First-principles data

[r²SCAN+D3(BJ)] CuSn3Zn2O6 (space group Cmm2): volume per atom = 17 Å³/atom
[vdW-DF] InAl4P2As3 (space group Imm2): electron band mass = 0.11 m0
[r2SCAN meta-GGA] Co3RuPtNi3 (space group Fmmm): ΔH_f = 0.0 eV per atom
[DFT-LDA] C4H6I2N2Zn (space group Cmcm), at 4 GPa (remark: doubtful): reciprocal of the direction-averaged inverse hole effective mass = 0.708 m0
[PET-OMat-S (machine-learned potential)] CuAl2 (space group I4/mmm): volume per atom = 15 Å³/atom [measured: CuAl2 (I4/mcm): volume = 14.96 Å³/atom (diffraction)]
[rVV10] NbSn2Se2Te4 (space group P3m1): ΔH_f = -0.2 eV per atom
[r2SCAN meta-GGA] CaZn (space group Pnma): electronic density of states near the Fermi level (within about 0.2 eV) = 0.704 states/eV per atom
[HSE06+D3(BJ)] BiAt3 (space group R-3): volume per atom = 42 Å³/atom